Calculated properties

rhombohedral CoCu2Al (#160) by DFT (LDA) => density of states N(E) averaged over approximately E_F ± 0.2 eV 0.742 states/eV per atom, average electron speed at the Fermi level 3.046 10⁵ m/s, degree of spin polarisation around E_F -44.51 %, largest local spin magnetic moment μ_spin 0.949 μB
tetragonal BaTiO3 (#99), +2% biaxial strain parallel to (001), zero out-of-plane strain by CHGNet 0.3.0+D3(BJ) (machine-learned potential) => E(ε) − E(0) 11.72 meV per atom, mean in-plane stress σ_∥ (positive = tensile) 6.827 GPa
monoclinic Ni8GeSi7 (#6), under uniaxial strain of +1.5% in the [100] direction by GFN1-xTB (tight binding) (remark: doubtful: it relaxed to a cell whose proportions differ from the given one's by over 8%) => E(ε) − E(0) 0.242 meV per atom, uniaxial stress σ (positive in tension) 0.832 GPa
BiTeCl (P63mc), +1.6% biaxial strain in the (0001) plane, other dimensions held by PBE0 => calculated bandgap energy 2.31 eV [lab value: BiTeCl (P63mc): band gap 0.77 eV (an absorption edge that doping may raise slightly, at 5 K, by infrared transmission, on thin flakes)]
tetragonal W4BSe (#119) by DFT (PBE) => E_form 0.81 eV/atom
hexagonal TaNb2N3 (#187) by DFT (r2SCAN) (remark: doubtful) => density of states N(E) averaged over approximately E_F ± 0.2 eV 0.058 states/eV per atom
Pb5S3Se2 (R-3m) by DFT (PBEsol) => lattice constant a 4.230 Å, lattice parameter c 51.81 Å, theoretical density 8.005 g/cm3, average distance from each atom to its closest neighbor 2.983 Å
HgSbSeS2, sheet, +0.8% biaxial strain in its plane by DFT (PBEsol) => E(ε) − E(0) 0.437 meV per atom, mean normal membrane stress (tension positive) 0.282 N/m
trigonal MnSnNSb (#156) by MACE-MPA-0 (machine-learned potential) => elastic stiffness c44 4.47 GPa, Poisson's ratio (Voigt–Reuss–Hill average) 0.419, isotropic aggregate V_P 3.095 km s⁻¹, speed of sound (shear waves, polycrystal) 1.156 km s⁻¹, θ_D^el 141.3 K
Mo3FeN4 (P2/m), -1.5% uniaxial strain along [010] by RPBE => density of states N(E) averaged over approximately E_F ± 0.2 eV 0.573 states/eV per atom, degree of spin polarisation around E_F -4.01 %, largest local spin magnetic moment μ_spin 2.819 μB
tetragonal PbGeO2 (#99) by LAK => calculated bandgap energy 1.42 eV
trigonal ScGe2SbTe5 (#156), +3% biaxial strain parallel to (0001), zero out-of-plane strain by rev-vdW-DF2 => orientationally averaged effective hole mass (harmonic average) 0.215 m_e, E(ε) − E(0) 15.32 meV per atom, mean in-plane stress σ_∥ (positive = tensile) 2.654 GPa